lithium gallium diselenide [R3m], (11-20) face, 8.1 Å slab
functional: optB88-vdW
calculated band gap: 1.3 eV
lab value: LiGaSe2 (Pna21): band gap = 3.66 eV (at 80 K, from the optical absorption edge, on a single crystal)